Simulation summary

wurtzite magnesium telluride (P6_3mc, no. 186), aluminum replacing magnesium, 1 in 18
functional: mBJ
remark: doubtful: the moment doesn't fit the electron count, so bands are partly filled on this k-mesh
calculated maximum gap around the Fermi energy: 2.435 eV
calculated energy of the lowest unoccupied state relative to the highest occupied state: 0.000 eV
measured: undoped MgTe (β, wurtzite, P63mc): band gap 3.49 eV (direct)

(11-20)-oriented Hg3STe2 surface (P3m1, no. 156), 4.5 Å film
functional: PET-MAD-S 1.6 (machine-learned potential)
surface energy per unit area: 0.13 J m-2

RhCo (P-6m2, no. 187)
functional: vdW-DF-cx
calculated band gap: 0.00 eV

L12 Au3Li, palladium replacing lithium, 25% Pd
functional: GGA-PBE
DOS near EF (about ±0.4 eV): 0.291 states/eV per atom

TaNbO5 (Cm), (010) surface, 5.8 Å film
functional: r²SCAN
E_vac − E_VBM: 6.53 eV

(010)-oriented TaWMo surface (Fmm2, no. 42), 9.2 Å film
functional: PET-MAD-S 1.6 (machine-learned potential)
surface energy per unit area: 2.98 J m-2

Ga4Al2SbP2N3 (Pm)
functional: r²SCAN
remark: doubtful: it includes the strain energy of another functional's geometry
E_form: -0.36 eV per atom

PbCdSnTeSe2 (Cm, no. 8)
functional: GGA-PBEsol
mean atomic volume: 27.3 A^3/atom

NbCr3C4 (C2/m), (100) surface, 4.8 Å film
functional: GGA-PBE
net magnetization: 0.42 Bohr magnetons per atom

InSbTe3 (R3m), sheet, 2 layers
functional: DFT-LDA
remark: doubtful: so small a gap may close between the k-points
calculated band gap: 0.02 eV

AlInGa4Se3S3 (Cm, no. 8)
functional: r²SCAN+D3(BJ)
mean atomic volume: 23.8 A^3/atom

Ag5SbS4 (Cmc21)
functional: r²SCAN
mean atomic volume: 21.3 A^3/atom
measured: volume 21.06 Å³/atom (diffraction)

(010)-oriented CuAl3 surface (R-3m, no. 166), 8.4 Å film
functional: GGA-PBE
calculated band gap: 0.00 eV

GaAlN2 (R-3m, no. 166)
functional: GGA-PBE
calculated maximum gap around the Fermi energy: 2.005 eV
calculated energy of the lowest unoccupied state relative to the highest occupied state: 2.005 eV

W4SeTe7 (P3m1, no. 156), neutral selenium-on-tellurium antisite defect (site 6 of 7), 36-atom cell, from the pure elements
functional: rVV10
formation energy: -0.66 eV

CuAg4Al (Pm, no. 6)
functional: EAM (force field)
mean atomic volume: 16.2 A^3/atom